- trigonal TcNiPdSe6 [P312]: DFT-HSE06 (remark: doubtful: it includes the strain energy of another functional's geometry) formation enthalpy -0.30 eV per atom
- orthorhombic ordered Rb0.75Na0.25HPo [Imm2]: DFT-PBEsol (remark: without LO-TO splitting) highest Γ-point phonon frequency 3961 cm⁻¹
- cubic Ca3GeO5 [P-43m]: BLYP static relative permittivity 16.1
- Ag2Fe2TeS3 [C2]: DFT-r2SCAN (remark: not the ground state; doubtful) formation enthalpy -0.05 eV per atom
- Co2PtNiAlSi [I212121], -1% biaxial strain in the (100) plane: DFT-HSE06 theoretical band gap 0.00 eV
- tetragonal YCo2SiP [I4mm]: DFT-HSE06 formation enthalpy -0.90 eV per atom
- orthorhombic Li2H6SO3 [Amm2]: rVV10 (remark: doubtful: the cell and its end members may not have kept one structure) energy relative to the composition-weighted average of LiH3O2 and LiH3S2 in their C2/m forms 22.45 meV per atom
- orthorhombic ordered Ti0.25Hf0.25Zr0.5 [Cmmm]: DFT-r2SCAN formation enthalpy 0.11 eV per atom
- tetragonal HfCo2Ag [P4/mmm], on the lattice of HfCo2Cu: DFT-HSE06 theoretical band gap 0.00 eV
- orthorhombic SiC [Imm2]: DFT-PBEsol atomic volume 11.6 Å³ per atom [experimental value: SiC (R3m): volume = 10.33 Å³/atom (diffraction)]
- rhombohedral Sb2S2Te [R-3m]: HSE06+D3(BJ) effective mass of electrons 0.15 mₑ
- FeRh4Ge3 [P4/mmm]: PBEsol+SOC magnetization M 0.46 μB/atom
- rhombohedral CsSrF3 [R3c], on the lattice of CsBaF3: GW (G0W0@PBEsol) theoretical band gap 8.93 eV
- Zn2SnSiO6 [R3], +3.6% biaxial strain in the (11-20) plane: DFT-PBEsol strain energy per atom 26.05 meV per atom, mean in-plane normal stress in the tension-positive convention 11.15 GPa
- rhombohedral ordered Ga0.4Al0.6As0.8P0.2 [R3m]: DFT-HSE06 theoretical band gap 1.85 eV
- B1 GaN: DFT (LDA) theoretical band gap 0.56 eV [experimental value: GaN (wurtzite, P63mc): band gap = 3.39 eV (298 K)]